First-principles data

[PBEsol] zinc-blende aluminium nitride, at 3 GPa: volume per atom = 10.3 Å³ per atom [observed: AlN (P63mc) at ambient pressure: volume 10.43 Å³/atom (diffraction)]
[r²SCAN+D4+SOC] F8MgSb2 [C2/m, #12]: volume per atom = 14.1 Å³ per atom
[LDA] TiVAs (titanium vanadium arsenide) [P4/nmm, #129]: volume per atom = 15.0 Å³ per atom
[PET-MAD-S 1.6 (machine-learned potential)] cristobalite-type aluminum orthophosphate [I-4, #82]: volume per atom = 15.5 Å³ per atom [observed: AlPO4 (P3121): volume 12.86 Å³/atom (diffraction)]
[BEEF-vdW] WMo3C4 (tungsten molybdenum carbide) [P-6m2, #187]: volume per atom = 10.5 Å³ per atom
[PET-OMat-S+D3(BJ) (machine-learned potential)] AgCuIn2Te4 (silver copper indium telluride) [I-4, #82], at 1 GPa: volume per atom = 30.9 Å³ per atom
[r²SCAN] hcp magnesium metal [P6_3/mmc, #194], -3.6% uniaxial strain along [11-20]: volume per atom = 22.2 Å³ per atom [observed: unstrained Mg (P63/mmc): volume 23.24 Å³/atom (diffraction)]
[MEAM (force field)] L12 FePt3, +0.8% biaxial strain in the (001) plane (remark: not the ground state): volume per atom = 14.3 Å³ per atom [observed: unstrained FePt3 (Pm-3m): volume 14.42 Å³/atom (diffraction)]
[PET-OMAD-S (machine-learned potential)] TaNbAsN [Pmm2]: volume per atom = 13.9 Å³ per atom
[PBEsol] Hf3Co6AlIn2 intermetallic [Immm, #71]: volume per atom = 14.1 Å³ per atom
[optB88-vdW] MgSSe3Zn3 [P3m1, #156]: volume per atom = 23.7 Å³ per atom
[GFN1-xTB (tight binding)] C6Si5Zr [R3, #146]: volume per atom = 12.0 Å³ per atom